Simulation summary

Formula & Symmetry & Theory & Volume [Å³/atom] & lab value \\
\hline
Sr3ZrHf2O9 & Cmmm & MACE-MPA-0 (machine-learned potential) & 14 & - \\
intermetallic WMo & No. 11 & GGA-PBEsol & 16 & - \\
K₃B₂TaNb₂O₁₂ & No. 38 & MACE-MPA-0 (machine-learned potential) & 14 & - \\
β-NaFeO2-type zinc germanium nitride & - & PET-OMat-S (machine-learned potential) & 12 & volume 11.40 Å³/atom (diffraction) \\
GST124 & No. 160 & vdW-DF-cx & 30 & - \\
Rb₂ClI & No. 123 & PET-OMat-S+D3(BJ) (machine-learned potential) & 36 & - \\
Hf3ZrW2N6 & R3 & r²SCAN & 11 & - \\
InAlPBi & Cm & PET-OMat-S+D3(BJ) (machine-learned potential) & 29 & - \\
SnGe₂O₆ & No. 5 & SevenNet-0 (machine-learned potential) & 16 & - \\
Cd₃HgSe₃S & No. 6 & GGA-PBE & 29 & - \\
niobium tetratelluride & No. 124 & PET-OMat-S (machine-learned potential) & 30 & volume 28.88 Å³/atom (diffraction) \\
RuCoNiGe₆ (ruthenium cobalt nickel germanide) & No. 156 & PET-MAD-S 1.6 (machine-learned potential) & 15 & - \\
MnCoPdNi & Pmm2 & GGA-PBE & 13 & - \\
GeSiO₄ & No. 14 & SevenNet-0 (machine-learned potential) & 9 & - \\
Pr₂Co₂I (praseodymium cobalt iodide) & No. 194 & PET-OMat-S (machine-learned potential) & 25 & - \\
Zn6Ga2AlBN8 & P1 & GGA-PBEsol & 13 & - \\
intermetallic CoFe & No. 166 & EAM (force field) & 11 & CoFe (Pm-3m): volume 11.66 Å³/atom (diffraction) \\
2H-SnS2 & P-3m1 & PBE+D3(BJ) & 23 & - \\
In5GaSb2As4 & Pm & MACE-MPA-0 (machine-learned potential) & 31 & - \\
silicon carbide & No. 4 & GGA-PBEsol & 11 & SiC (R3m): volume 10.34 Å³/atom (diffraction) \\
HfMoS₄ (hafnium molybdenum sulfide) & No. 8 & r²SCAN+D3(BJ) & 20 & - \\
La2ScTiO6 & I4/m & MACE-MPA-0 (machine-learned potential) & 13 & - \\
Cd₂Zn₂Te₃Se & No. 160 & MACE-MPA-0+D3(BJ) (machine-learned potential) & 30 & - \\
BaSrZrTiO6 & Pmmm & rigid-ion Morse (force field) & 13 & - \\